Calculated properties

formula; symmetry; system; functional; remark; result; measured
gillespite-type SrCrSi4O10; -; -; r2SCAN+U; -; "square root of the per-axis mean-square displacement (MSD) of Sr at 298 K 0.093 angstrom; square root of the per-axis mean-square displacement (MSD) of Cr at 298 K 0.086 angstrom; square root of the per-axis mean-square displacement (MSD) of Si at 298 K 0.079 angstrom; square root of the per-axis mean-square displacement (MSD) of O at 298 K 0.123 angstrom"; -
InAlP2; I-42d; -; r2SCAN meta-GGA; -; "elastic compliance sum S11 + S12 at 0 K 8.82 1/TPa; 0 K compliance matrix element S13 -4.53 1/TPa; 0 K compliance matrix element S33 13.3 1/TPa"; -
rhombohedral antimony triiodide; -; -; r2SCAN+rVV10; -; V/N 41.2 Å³ per atom; volume = 42.20 Å³/atom (diffraction)
Sn4OF6; P212121; -; r2SCAN meta-GGA; -; static dielectric constant 12.3; -
CaAg2Ge2; I4/mmm; -; r2SCAN meta-GGA; -; "elastic compliance sum S11 + S12 at 0 K 9.95 1/TPa; 0 K compliance matrix element S13 -4.45 1/TPa; 0 K compliance matrix element S33 11.9 1/TPa"; -
monoclinic Ta2O5 (tantala); Cm; -; r2SCAN meta-GGA; -; "wavenumber ν̃ of the most intense IR line 342 cm^-1; band strength A of the most intense IR absorption 1082 km/mol; total integrated IR intensity 10919 km/mol; maximum polar LO phonon wavenumber 954 cm^-1"; -
rhombohedral NaSr3Be3(BO3)3F4; R3m; -; r2SCAN meta-GGA; -; constant-volume specific heat capacity at 298 K 0.670 J g⁻¹ K⁻¹; -
tetragonal HfTiN2; I41/amd; -; PBEsol+SOC; -; "superconducting gap Δ 1.9 meV; superconducting gap spread 38 %; London penetration depth λL 36 nm; ξ 46 nm; electronic specific heat coefficient γ including electron-phonon enhancement 6.6 mJ/(K² mol of formula units); density of states at the Fermi level for both spins 0.38 per eV per atom"; -
cubic V4SiTe4S4; F-43m; -; r2SCAN and PBEsol+U; -; "C11 70.2 GPa; C12 26.8 GPa; C44 37.5 GPa"; -
monoclinic Rb2WCl6; C2/m; -; HSE06 hybrid DFT; -; "electronic dielectric constant 3.04; optical index n 1.74; linear birefringence 0.017; below-gap reflectance 0.074; αe 23.7 Å³ per formula unit"; -
hexagonal Al5C3N; P63mc; -; r2SCAN meta-GGA; signs depend on the cell's orientation; "Pockels coefficient r33 -0.92 pm/V; Pockels coefficient r13 -0.64 pm/V; Pockels coefficient r51 -0.43 pm/V"; -
orthorhombic antiperovskite Ca3GeO; Pnma; -; r2SCAN meta-GGA; -; "% change in a per 1% change in cell volume 0.34; Δb/b (%) per 1% ΔV/V 0.35; percentage change in lattice constant c for a volume change of 1% 0.32"; -
tetragonal VWO4; I41md; -; r2SCAN+U and HSE06; has imaginary modes; "electronic dielectric constant 6.03; optical index n 2.46; linear birefringence 0.079; below-gap reflectance 0.177; αe 9.80 Å³ per formula unit; maximum polar LO phonon wavenumber 811 cm^-1"; -
monoclinic HfTiSe4; P2/m; -; HSE06+SOC; -; "intrinsic carrier density at 300 K 6.8e+16 cm^-3; intrinsic carrier density at 600 K 3.6e+18 cm^-3; intrinsic carrier density at 900 K 2e+19 cm^-3"; -
monoclinic Ge2OF5; C2/m; p-type conduction; r2SCAN+SOC; -; "max. power factor/τ (T = 300 K) 20 ×10¹⁰ W/(m K² s); max. power factor/τ (T = 600 K) 27 ×10¹⁰ W/(m K² s); max. power factor/τ (T = 900 K) 28 ×10¹⁰ W/(m K² s)"; -
orthorhombic NaAuO2 (sodium aurate); Cmcm; at 300 K; r2SCAN meta-GGA; -; "phonon frequency at which cumulative κ_lat reaches 50% of the total 77 cm^-1; phonon frequency at which cumulative κ_lat reaches 90% of the total 235 cm^-1"; -
saltonseaite (K3NaMnCl6); R-3c; -; r2SCAN+U+rVV10; without LO-TO splitting; top zone-centre optical mode 242 cm^-1; -
HT-TiPtGe; Pnma; electrons; HSE06+SOC; -; "max. power factor/τ (T = 300 K) 6.8 ×10¹⁰ W/(m K² s); max. power factor/τ (T = 600 K) 13 ×10¹⁰ W/(m K² s); max. power factor/τ (T = 900 K) 14 ×10¹⁰ W/(m K² s)"; -
tetragonal Ag2Bi2O2SeS; P4mm; -; r2SCAN meta-GGA; -; "refractive index n⊥ for polarisation normal to c 3.276; nc 3.100"; -
rhombohedral FeRhF6; R-3; at 600 K; r2SCAN+U; -; "cubic anharmonicity of the forces at classical thermal amplitudes as a percentage of the harmonic term 25; four-phonon scattering as a percentage of all scattering of heat-carrying phonons 14; percentage of κ_lat carried by phonon coherences 8"; -
monoclinic AgMgInSe3; Cm; electrons as charge carriers; r2SCAN+SOC; The undoped crystal's own electrons and holes change the coefficient by 10 μV/K or more up to 10¹⁸ per cm³ at 900 K, and the second set's often at heavier doping and lower temperature too. Those values hang on the gap, and on giving electrons and holes the same relaxation time. r2SCAN usually makes a gap too narrow. HSE06 gives these bands a gap of 1.21 eV; "900 K Seebeck coefficient when doped to 1e+18 carriers per cubic centimeter -322 uV/K; 900 K Seebeck coefficient when doped to 1e+19 carriers per cubic centimeter -209 uV/K; 900 K Seebeck coefficient when doped to 1e+20 carriers per cubic centimeter -80 uV/K"; -
tetragonal BiMnIrO6; P42nm; at 300 K; r2SCAN+U; -; "cubic anharmonicity of the forces at classical thermal amplitudes as a percentage of the harmonic term 16; four-phonon scattering as a percentage of all scattering of heat-carrying phonons 5; percentage of κ_lat carried by phonon coherences 11"; -
hexagonal EuHg2; P6/mmm; -; r2SCAN meta-GGA; -; formation energy per atom -0.55 eV per atom; -
orthorhombic YScSe3; Pnma; at 300 K; r2SCAN meta-GGA; -; "lattice contribution to the thermal conductivity 1.7 W m⁻¹ K⁻¹; isotope-pure lattice thermal conductivity (LTC) 1.7 W m⁻¹ K⁻¹; lattice thermal conductivity at a crystallite size of 100 nm 1.4 W m⁻¹ K⁻¹; lattice thermal diffusivity αL 1.0 mm²/s; volumetric heat capacity at constant volume 1.62 MJ/(m³ K); heat-capacity-weighted phonon–phonon linewidth in per cent of frequency 2.2"; -
tetragonal ZnCr5S8; I-4m2; at 300 K; r2SCAN meta-GGA; -; "lattice contribution to the thermal conductivity 12 W m⁻¹ K⁻¹; isotope-pure lattice thermal conductivity (LTC) 12 W m⁻¹ K⁻¹; lattice thermal conductivity at a crystallite size of 100 nm 5.6 W m⁻¹ K⁻¹; lattice thermal diffusivity αL 6.0 mm²/s; volumetric heat capacity at constant volume 2.03 MJ/(m³ K); heat-capacity-weighted phonon–phonon linewidth in per cent of frequency 0.70"; -
Y2Cu2O2SeS; P4mm; -; r2SCAN meta-GGA; signs depend on the cell's orientation; "Pockels coefficient r51 0.93 pm/V; Pockels coefficient r33 0.88 pm/V; Pockels coefficient r13 0.23 pm/V"; -
hexagonal NaBeSb; P63/mmc; -; HSE06+SOC; -; undoped electrical conductivity over relaxation time at 900 K 0.0055 ×10¹⁸ per Ω m s; -
monoclinic Cu2ZnSiTe2S2; C2; -; r2SCAN+SOC; The undoped crystal's own electrons and holes change the coefficient by 10 μV/K or more up to 10¹⁸ per cm³ at 900 K, and the second set's often at heavier doping and lower temperature too. Those values hang on the gap, and on giving electrons and holes the same relaxation time. r2SCAN usually makes a gap too narrow. HSE06 gives these bands a gap of 1.66 eV; "intrinsic carrier density at 600 K 1.5e+15 cm^-3; intrinsic carrier density at 900 K 1.2e+17 cm^-3"; -
tetragonal BaNb7O9; P4/mmm; -; r2SCAN meta-GGA; -; "a-axis CTE at 300 K 5.7 ×10⁻⁶ K⁻¹; axial thermal expansivity (1/b)(db/dT) at 300 K 5.7 ×10⁻⁶ K⁻¹; linear thermal expansion coefficient along the c axis at 300 K 7.3 ×10⁻⁶ K⁻¹"; -
cubic Ca4Mg4Fe3H22; P-43m; electrons as charge carriers; HSE06+SOC; -; "max. power factor/τ (T = 300 K) 12 ×10¹⁰ W/(m K² s); max. power factor/τ (T = 600 K) 38 ×10¹⁰ W/(m K² s); max. power factor/τ (T = 900 K) 63 ×10¹⁰ W/(m K² s)"; -
TlSrF5; C2/c; -; r2SCAN meta-GGA; -; "centroid of the Tl-projected phonon DOS 125 cm^-1; centroid of the Sr-projected phonon DOS 131 cm^-1; centroid of the F-projected phonon DOS 267 cm^-1"; -
tetragonal TlIO4 (thallium(I) periodate); I41/a; at 300 K; r2SCAN meta-GGA; -; "cubic anharmonicity of the forces at classical thermal amplitudes as a percentage of the harmonic term 17; four-phonon scattering as a percentage of all scattering of heat-carrying phonons 21; percentage of κ_lat carried by phonon coherences 28"; -